Simulation summary

Q: What does HISS give for ZrMoGe2Sb2 (P4mm, #99)?
A: The calculated energy gap is 0.00 eV.

Q: What does DD-RSH-CAM+SOC give for FrAg3S2 (P-3m1, #164)?
A: The calculated energy gap is 3.89 eV.

Q: What does DSH give for CsPbSe3 (P-1, #2)?
A: The calculated energy gap is 1.56 eV.

Q: What does SCAN+rVV10 give for Ru2B3 (P63/mmc)?
A: The calculated energy gap is 0.00 eV.

In the lab, unstrained CaMoO4 (I41/a) shows a band gap of 3.87 eV (powder, optical band gap).
Q: What does HSE06 hybrid DFT give for scheelite-type calcium molybdate (I4_1/a, #88) (-1% uniaxial strain along [001])?
A: The calculated energy gap is 4.88 eV.

Q: What does GW (G0W0 from r2SCAN) give for MgZn3S2Te2 (C2, #5) (+1.6% uniaxial strain along [100])?
A: The calculated energy gap is 2.98 eV.

Task: estimate the HSE06+D3(BJ) result for W3MoS3Se5 (P3m1, #156) (at 4.5 GPa).
Answer: calculated energy gap 0.63 eV

As measured, unstrained PbO2 (β, P42/mnm) has an optical gap of 1.7 eV.
Task: estimate the DFT (PBEsol) result for scrutinyite (lead dioxide) (-1% uniaxial strain along [100]).
Answer: calculated energy gap 0.00 eV

Task: estimate the HSEsol result for Hg2ZnSe3 (P3m1, #156) (at 2 GPa).
Answer: calculated energy gap 0.40 eV

Task: estimate the r2SCAN meta-GGA result for Li3Lu2ScPt3Sn3 (Imm2).
Answer: calculated energy gap 0.87 eV

Task: estimate the HSE12s result for Nb6Cr (C2/m, #12) (+1% uniaxial strain along [100]).
Answer: calculated energy gap 0.00 eV

Q: What does DD-RSH-CAM give for MgZn2PBr3 (Pm, #6)?
A: The calculated energy gap is 3.84 eV.